PBEsol gives Ga₄SiC₄ (space group P6₃mc, #186) (+0.75% (0001) biaxial strain) an atomic volume of 12.0 Å^3/atom.

r2SCAN gives Rb₂LiAsF₆ (space group Fm3̄m, #225) (-2.4% axial strain in the [001] direction) an atomic volume of 14.5 Å^3/atom.

r2SCAN predicts that Ca4Cu8SnGeAs6 (space group I-42m) has an atomic volume of 17.9 Å^3/atom.

SG4 predicts that Co₂TaSi₂ (space group I4/mmm, #139) (+1.2% (100) biaxial strain) has an atomic volume of 12.6 Å^3/atom.

r2SCAN gives TaW2 (space group Fd-3m) an atomic volume of 17.3 Å^3/atom.

r2SCAN gives CaMg₅Se₆ (space group C2/m, #12) (+1.6% (100) biaxial strain) an atomic volume of 21.9 Å^3/atom.

PET-OMAD-S (machine-learned potential) gives Hg4Ag3 (space group I4/mmm) an atomic volume of 19.2 Å^3/atom.

PBEsol predicts that CrPd₆Au₂ (space group C2/m, #12) has an atomic volume of 14.9 Å^3/atom.

LDA gives MnPt₅Sb (space group P4/mmm, #123) an atomic volume of 16.1 Å^3/atom.

vdW-DF-cx gives FeZn (space group P4/mmm) an atomic volume of 12.2 Å^3/atom.

PET-OMat-S (machine-learned potential) predicts that Ga2Al5Sb7 (space group R3m) has an atomic volume of 30.2 Å^3/atom.

PBEsol+U predicts that LaNiO₂ (space group P4/mmm, #123) (P = 15 GPa) has an atomic volume of 11.7 Å^3/atom.

r2SCAN predicts that Cd2Zn2SeTe3 (space group Amm2) has an atomic volume of 30.2 Å^3/atom.

As measured, C23H11F5O2S2 (P-1) at ambient pressure has a volume of 11.21 Å³/atom (293 K, diffraction). LDA gives C₂₃H₁₁F₅O₂S₂ (space group P1̄, #2) (P = 1.5 GPa) an atomic volume of 9.1 Å^3/atom.

rev-vdW-DF2 gives W₃ZrS₇Te (space group P3m1, #156) (-1.6% (0001) biaxial strain) an atomic volume of 19.2 Å^3/atom.

PBEsol predicts that CuHgAlSe₃ (space group Cm, #8) has an atomic volume of 23.6 Å^3/atom.